Computed values

1. Ni2 Pd1 Te4 (space group Fd-3m): PBEsol volume 22 Å³/atom
2. Ga3 Ge2 Nb1 O14 Sr3 (space group P321): HSE06 volume 14 Å³/atom
3. As1 Sc1 Te1 (space group Pnma): r2SCAN volume 22 Å³/atom
4. BaMn2O4 (space group P21/m): r2SCAN volume 14 Å³/atom
5. Ba6 Nb4 O18 Sn1 (space group R-3m): r2SCAN+rVV10 volume 14 Å³/atom
6. CaRhBi2 (space group Cmcm): r2SCAN+rVV10 volume 27 Å³/atom
7. Bi3 Sr2 (space group Pnna): r2SCAN volume 36 Å³/atom [measured: volume 35.03 Å³/atom (diffraction)]
8. MgRh2Ge (space group Fm-3m): r2SCAN+rVV10 volume 14 Å³/atom
9. C2 Hf1 N4 Zr5 (space group C2/m), spin polarization neglected: r2SCAN volume 12 Å³/atom
10. Y(NO3)3 (yttrium(III) nitrate) (space group P2_1/c): r2SCAN+rVV10 volume 12 Å³/atom
11. Hg1 O1 Sr3 (space group Pm-3m): r2SCAN+rVV10 volume 27 Å³/atom
12. Bi1 Cu1 Ge1 Y2 (space group P6_3/mmc): r2SCAN volume 24 Å³/atom
13. Ga2 O6 Sr3 (space group R-3): r2SCAN+rVV10 volume 16 Å³/atom
14. zinc-blende aluminium phosphide: r2SCAN volume 21 Å³/atom
15. Bi1 Ge1 Te3 (space group R-3): r2SCAN volume 36 Å³/atom
16. Mo1 N1 O1 Y1 (space group Pnma), spin polarization neglected: r2SCAN volume 12 Å³/atom